Simulation summary

When GaAlTe2 [Cm] is calculated with r²SCAN+rVV10, the volume is 31.0 Å³/atom. We ran r2SCAN meta-GGA on the (112) surface of Cs3Zn3BiP2 [Cmcm] and found that its specific surface energy is 0.31 J/m2. When triclinic In8ZrRu(BO3)10 [No. 1] is calculated with r2SCAN meta-GGA, the volume is 10.4 Å³/atom. When rhombohedral Pa3SbN4 [No. 166] is calculated with r2SCAN meta-GGA, the volumetric mass density is 10.53 g/cc, the ΔE vs. competing phases is 85 meV/atom, the cohesive energy (E_coh) is 6.89 eV/atom and the density of states at the Fermi energy is 0.18 per eV per atom. We ran r2SCAN meta-GGA on triclinic YSbSi2As8Te6 [No. 2] and found that its incompressibility is 16 GPa. When triclinic Ca16AuTi15O48 [No. 1] is calculated with r²SCANh (remark: the magnetic order is undecided), the site magnetic moment (max.) is 0.66 μ_B and the spontaneous magnetization is 0.01 T. When hexagonal Sc6RuSn2 [No. 189] is calculated with r2SCAN meta-GGA, the volumetric mass density is 4.98 g/cc, the ΔE vs. competing phases is 32 meV/atom, the cohesive energy (E_coh) is 4.69 eV/atom and the density of states at the Fermi energy is 0.46 per eV per atom. When triclinic LiAg16Hg6RuSi8O32 [No. 1] is calculated with r2SCAN meta-GGA (remark: the magnetic order is undecided), the site magnetic moment (max.) is 1.74 μ_B, the spontaneous magnetization is 0.04 T and the energy of the lowest non-ferromagnetic order relative to the ferromagnetic state is 0.0 meV per magnetic atom. We ran HSE06 hybrid DFT on rhombohedral RbBa2Ca2H9 [No. 166] and found that its theoretical bandgap is 4.01 eV. We ran r²SCAN+rVV10 on monoclinic Sn5Se4 [No. 14] and found that its elastic shear modulus is 11 GPa and its elastic modulus (E) is 29 GPa. We ran r2SCAN meta-GGA on the (110) monoclinic Ba2PbCeO6 surface [No. 14] and found that its specific surface energy is 0.90 J/m2. When orthorhombic MnFe2Al3 [No. 47] is calculated with r2SCAN meta-GGA, the total magnetic moment per atom is 0.00 μB per atom. We ran r2SCAN meta-GGA on triclinic Pb2Si23O47(O2) [No. 1] and found that its hole self-trapping energy is 2.07 eV and its self-trapped hole (STH) level above Ev is 3.70 eV. Measurements on WSeS (P3m1) find an optical gap of 1.84 eV (film, 1 layer, photoluminescence band centre). When orthorhombic WSeS [No. 62] is calculated with HSE06 hybrid DFT, the theoretical bandgap is 1.77 eV. When rhombohedral GaAl2RhO6 [No. 146] is calculated with HSE06 hybrid DFT, the theoretical bandgap is 4.31 eV. We ran a search for surface states (r²SCAN) on InGaAl2Te6 [P21] and found that its theoretical in-gap extent of unoccupied surface states below the bulk CBM is 0.00 eV, its theoretical in-gap extent of occupied surface states above the bulk VBM is 0.04 eV and its theoretical total extent of surface states into the band gap is 0.04 eV.